Calculated properties

Q: What does HSE06 hybrid DFT give for the (11-20) surface of ZrNbAlC [P-6m2] (4.8 Å film)?
A: The work function is 3.5 eV.

Task: estimate the r2SCAN meta-GGA result for a neutral Pd interstitial (Pd_i) in Sn4In2PdSr2 [I4/mmm] (supercell size: 36 atoms).
Answer: largest shift of a host atom 0.344 Å

Task: estimate the HSEsol result for the (110) Ag3La5 surface [P4/mmm] (5.3 Å thick film) (remark: doubtful: it includes the strain energy of another functional's geometry).
Answer: surface energy 0.8 J/m²

Task: estimate the DFT-LDA result for the (11-20) Nb2Zr2C3 surface [R-3m] (6.4 Å thick film) (remark: doubtful: it includes the strain energy of another functional's geometry).
Answer: surface energy 3.2 J/m²

Task: estimate the HSE06@PBE result for neutral In on the Al site (InAl) (next to 1 As and 3 P) in AlInPAs [Cm] (supercell size: 36 atoms).
Answer: calculated widest gap near the Fermi level 1.824 eV and calculated gap between filled and empty levels 1.824 eV

Task: estimate the HSE06 hybrid DFT result for SnZn2Sc2 [P4/mbm].
Answer: density of states within about 0.4 eV of the Fermi level 0.343 states/eV per atom

Task: estimate the SOGGA11 result for Ba3SrAu8Al4Sn4 [I4mm] (remark: doubtful).
Answer: density of states within about 0.4 eV of the Fermi level 0.453 states/eV per atom

Task: estimate the r²SCAN+D3(BJ)-ATM result for Sc2YLaO6 [Pmn21].
Answer: formation energy -3.9 eV per atom

Q: What does r2SCAN meta-GGA give for Ti3AuN [Pm-3m]?
A: The lattice constant a is 4.116 Å.

Task: estimate the r²SCAN+D3(BJ) result for substitutional Cd on the Ga site (CdGa) (site 1 of 2) in Ga3Cu11 [Pm] (1 of 6 replaced).
Answer: density of states within about 0.4 eV of the Fermi level 0.279 states/eV per atom

Q: What does HSE06 hybrid DFT give for a neutral La interstitial in La2ScGe2 [P4/mbm] (30-atom cell)?
A: The density of states within about 0.4 eV of the Fermi level is 0.622 states/eV per atom.

Q: What does WC give for a neutral Se vacancy (VSe) in SnPd5Se [P4/mmm] (supercell size: 28 atoms)?
A: The density of states within about 0.4 eV of the Fermi level is 0.461 states/eV per atom.

Q: What does r2SCAN meta-GGA give for a neutral Ra vacancy (VRa) in RaLi2GeSe4 [I-42m] (supercell size: 32 atoms)?
A: The mean outward shift of the defect site's first shell of neighbours is -0.013 Å and the largest shift of a host atom is 0.142 Å.

Task: estimate the r²SCAN+rVV10 result for double perovskite CoFeLa2O6 [R-3].
Answer: largest spin moment on one atom 3.884 μB

Task: estimate the v2-sregTM result for substitutional In on the Sn site (InSn) in SnHfTe4 [P3m1] (1 of 4 replaced).
Answer: density of states within about 0.4 eV of the Fermi level 0.341 states/eV per atom

Q: What does HSE06 hybrid DFT give for RuHfSc4 [P4/mmm]?
A: The density of states within about 0.4 eV of the Fermi level is 0.640 states/eV per atom.

Task: estimate the r2SCAN meta-GGA result for Rh3In3Ga [R-3m].
Answer: density of states within about 0.4 eV of the Fermi level 0.484 states/eV per atom

Q: What does EAM (force field) give for the (001) surface of AgCu [P21/m] (17.9 Å film)?
A: The surface energy is 1.1 J/m².

Task: estimate the r2SCAN meta-GGA result for Sr4Zn3F14 [P-62m].
Answer: volume 13 Å³ per atom
Experiment gives Sr4Zn3F14 (Cm) a volume of 13.49 Å³/atom (294 K, diffraction).

Task: estimate the r2SCAN meta-GGA result for La4Sr3BaN4Se4 [P1].
Answer: volume 28 Å³ per atom

Q: What does rVV10 give for a sheet of Ta2Cr2O11 [R-3m] (1 layer) (remark: doubtful)?
A: The hole mass (harmonic mean over directions) is 1.546 m_e.

Q: What does r²SCAN+D3(BJ) give for substitutional P on the Se site (PSe) (site 4 of 6) in Sn4ZrS4Se6 [P3m1] (1 of 18 replaced)?
A: The substitution energy is 2.1 eV.

Q: What does DFT (PBEsol) give for the (010) Sc5SeS5 surface [P-1] (16.4 Å thick film)?
A: The density of states within about 0.2 eV of the Fermi level is 0.401 states/eV per atom.

Task: estimate the HSE06 hybrid DFT result for substitutional As on the N site (AsN) (site 5 of 8) in ordered In0.125Al0.875N [Pm] (1 of 16 replaced).
Answer: calculated widest gap near the Fermi level 2.653 eV and calculated gap between filled and empty levels 2.653 eV

Task: estimate the DFT (PBEsol) result for the (100) USiS surface [P4/nmm] (9.3 Å thick film).
Answer: work function 3.6 eV

Task: estimate the DFT (PBEsol) result for the (110) surface of Ti3IrO [Cmcm] (11.4 Å film).
Answer: density of states within about 0.4 eV of the Fermi level 0.865 states/eV per atom

Q: What does DFT (PBEsol) give for the (101) Ag2Pt3 surface [I4/mmm] (8.3 Å thick film)?
A: The calculated band gap is 0.0 eV.

Task: estimate the DFT (PBEsol) result for P substituting for C in Y5C [R-3m] (1 in 4).
Answer: substitution energy -1.6 eV

Q: What does MACE-MPA-0 (machine-learned potential) give for the (100) surface of Co2PtSi2 [P4/mbm] (13.2 Å film)?
A: The surface energy is 1.8 J/m².

Task: estimate the HSE06+D3(BJ) result for a sheet of NbS2 [P-6m2] (3-layer stack).
Answer: density of states within about 0.2 eV of the Fermi level 0.749 states/eV per atom

Task: estimate the r2SCAN meta-GGA result for a neutral La vacancy (VLa) in La2Cu2GeSn [P-6m2] (24-atom cell, μi = μi(pure element)).
Answer: formation energy 4.4 eV

Q: What does HSE06 hybrid DFT give for Sn substituting for Si in chalcopyrite ZnSiP2 [I-42d] (25% Sn)?
A: The lattice constant a is 5.469 Å, the lattice constant c is 10.69 Å, the mean distance from the doped site to its 4 nearest neighbours is 2.474 Å and the change in volume per atom is 4.672 %.